DFT results

* Ba3Tl2P4 (C2/c, no. 15): r2SCAN average Tl-site bond length (4 nearest neighbors) 2.672 Å
* UGeSe (I4/mmm, no. 139), +1.5% uniaxial strain along [001]: HSE06 total magnetic moment per atom 0.7 Bohr magnetons per atom
* Zr2N2Te (Immm, no. 71): HSE06 calculated band gap 1.1 eV
* Y2AuCd (Fm-3m, no. 225): BLYP (remark: without LO-TO splitting) highest-frequency Γ mode without LO–TO splitting 135 cm-1
* Ti2MnPt2CuIn2 (P-4m2, no. 115): HSEsol (remark: doubtful: the cell isn't fully relaxed) total magnetic moment per atom 0.6 Bohr magnetons per atom
* C22F14 (P2_1/c, no. 14), -3% biaxial strain in the (010) plane, other dimensions held: HSE12 calculated band gap 1.2 eV; vs lab value: C22F14 (P21/c): band gap 2.5 eV (film, 10 nm)
* SnZn5Se2Te4 (P3m1, no. 156): PET-MAD-S 1.6 (machine-learned potential) compression modulus 43 GPa
* Fe4ZnGa (C2/m, no. 12), spins parallel: LDA (VWN) density of states N(E) averaged over approximately EF ± 0.4 eV 0.579 states/eV per atom, spin polarisation in the vicinity of the Fermi level 0.96 %, largest on-site spin moment 2.187 μB
* Mg2SeTe (Cm, no. 8), P3m1 order: MACE-MPA-0 (machine-learned potential) atomic volume 31 Å³/atom
* BaGa2Te4 (Cccm, no. 66), on the lattice of SrGa2Te4: PBEsol (remark: doubtful: the gap is so narrow that the bands may be inverted) hole effective mass (harmonic mean over directions) 0.278 m_0
* CdCl2, 2D sheet: LDA calculated band gap 3.9 eV
* C6H6BrN (P2_1/m, no. 11), at 6 GPa: PET-OMAD-S+D3(BJ) (machine-learned potential) atomic volume 8 Å³/atom; vs lab value: C6H6BrN (P21/m) at ambient pressure: volume 11.43 Å³/atom (120 K, diffraction)
* AuZnInSe3 (Cm, no. 8), P1 order with 57% unlike pairs: r²SCAN0 calculated band gap 2.3 eV
* Mo2TaNbAs6 (Cm), at 12 GPa: PBEsol density of states N(E) averaged over approximately EF ± 0.2 eV 0.391 states/eV per atom
* Cs2NiTe2 (C2/m, no. 12): PBEsol average Ni-site bond length (4 nearest neighbors) 2.525 Å
* V6CrRu (Cmmm, no. 65), at 5 GPa: r2SCAN lattice constant a 5.880 Å, b-axis lattice constant 8.342 Å, unit-cell edge length c 4.128 Å, volumetric mass density 7.523 g/cm^3, mean nearest-neighbor separation 2.522 Å
* In4Al2Sb3As3 (P-4m2, no. 115), on the lattice of In4Ga2Sb3As3: PBEsol compression modulus 53 GPa
* SrFeBi2O6 (R3), +3% uniaxial strain along [0001]: PET-OMat-S (machine-learned potential) atomic volume 15 Å³/atom
* Pd4GeSi (P4/mmm, no. 123): PET-OMat-S (machine-learned potential) ΔEf -0.5 eV atom⁻¹
* Mo2Ta2S5Se3 (P3m1, no. 156), at 3 GPa: HSE06+D3(BJ) calculated band gap 0.0 eV
* Ti2Rh2ZnGa (C2/m, no. 12): r2SCAN atomic volume 15 Å³/atom
* MgCu5Sn (P4/mmm): PBEsol density of states N(E) averaged over approximately EF ± 0.2 eV 0.319 states/eV per atom
* InSb: r2SCAN (remark: doubtful: the gap is so narrow that the bands may be crossed or inverted) calculated band gap 0.0 eV; vs lab value: band gap 0.17 eV (sphalerite, 300 K, direct)
* LaY2Fe9 (R-3m): PBEsol ΔEf 0.0 eV atom⁻¹
* WNb2S2Se2Te2 (P3m1, no. 156): r2SCAN density of states N(E) averaged over approximately EF ± 0.4 eV 0.580 states/eV per atom
* Hg3SSe2 (P3m1, no. 156), -1% uniaxial strain along [0001]: r2SCAN atomic volume 28 Å³/atom
* LaGdNi4Ga2 (P-6m2, no. 187), at 8 GPa: PBEsol atomic volume 16 Å³/atom
* La4Pd5In (P4/mmm, no. 123): r²SCAN-L calculated band gap 0.0 eV
* BiSb5S2Te7 (Cm, no. 8): rVV10 atomic volume 33 Å³/atom
* HfGeO4 (Cmmm, no. 65): LAK ΔEf -2.8 eV atom⁻¹
* cubic ScN, +1.5% biaxial strain in the (110) plane, other dimensions held: r2SCAN calculated minimum direct band gap 1.259 eV; vs lab value: unstrained ScN (rock-salt, Fm-3m): smallest direct gap 2.1 eV
* ScFeO3 (P4mm, no. 99): rev-vdW-DF2 atomic volume 12 Å³/atom